First-principles data

Crystal	Symmetry	Case	Functional	Remark	Result	measured
HfMoN	P4/nmm	(1 0 0) facet	the study of adsorption in HSE06+D4 (starting from r2SCAN's structures)	-	adsorption energy of O by HSE06+D4 -2.236 eV	-
Sr3CoSn5	Cmcm	no spin	r2SCAN	-	calculated band gap 0.0 eV	-
Mn3CoP4	Pm	-	r2SCAN	-	energy of formation -0.5 eV per atom	-
Sr2CaWO6	P21/c	-	r2SCAN (on a learned potential's structures, which DFT didn't relax again where its forces were small, with any size correction from that potential's own relaxations)	-	migration barrier for interstitial H in all three directions 0.554 eV	-
As2TeSe2	C2/m	-	HSE06	-	calculated band gap 1.0 eV	As2TeSe2 (amorphous): optical gap 1.01 eV (optical absorption edge)
ZrMnRh2	P4/mmm	-	r2SCAN	-	volume 16 Å³ per atom	-
Ag4Sn	I4/m	-	r2SCAN	-	density 9.89 g/cm³; energy above competing phases 26 meV/atom; cohesive energy 2.92 eV/atom; states at Fermi level 0.26 per eV per atom	Ag4Sn (Mg type (hP2), P63/mmc): density 10 g/cm³
hexagonal diamond Si	P63/mmc	-	HSE06	-	calculated band gap 0.9 eV	band gap 1.2 eV (4-layer polytype, optical transmission)
Mg32Nb15VO72	P3	-	r2SCAN	-	energy of formation -3.0 eV per atom	-
Ho8Cr7O28(PO4)	I222	-	r2SCAN+U	-	density 6.02 g/cm³; energy above competing phases 2 meV/atom	-
ordered Ge0.5Si0.5O2	P3121	-	r2SCAN	-	density 3.49 g/cm³; energy above competing phases 42 meV/atom	-
RbCuTe2	P4/nmm	-	r2SCAN+rVV10	-	volume 31 Å³ per atom	-
Hf3GaN	Cmcm	-	PBEsol	-	energy of formation -1.1 eV per atom	-
V3Mo2O12	Pbcn	-	r2SCAN	-	density 3.33 g/cm³; energy above competing phases 34 meV/atom; cohesive energy 5.84 eV/atom; states at Fermi level 0.21 per eV per atom	-
Y8TcSi7O28	Cm	-	r2SCAN0	the magnetic order is undecided	net moment 0.0 μB per atom	-
Ag2TiO3	C2/c	-	r2SCAN	-	density 6.48 g/cm³; energy above competing phases 9 meV/atom; cohesive energy 4.89 eV/atom	-
Pd13B2	P-1	(-212) surface	r2SCAN	-	surface energy 1.6 J/m²	-
Cu3AsS4	Pmn21	(2 1 0) facet	r2SCAN	-	surface energy 0.3 J/m²	-
K3Sc(PO4)2	P-3m1	-	r2SCAN+rVV10	-	calculated band gap 4.7 eV	-
calcium-ferrite-type CaGa2O4	Pnma	-	r2SCAN	-	density 5.63 g/cm³; energy above competing phases 8 meV/atom; cohesive energy 5.18 eV/atom	-
Ba3Ge2O7	I4/mmm	-	HSE06	-	calculated band gap 2.7 eV	-
Fe9Al15O32	C2/m	-	HSE06	-	calculated band gap 0.5 eV	-
orthorhombic perovskite CaTiO3	-	interstitial Si atom	r2SCAN, against HSE06's band edges	-	defect's deepest level, from the nearer band edge 0.15 eV	-
Pd13Si2	P-1	-	r2SCAN	-	bulk modulus 162 GPa	-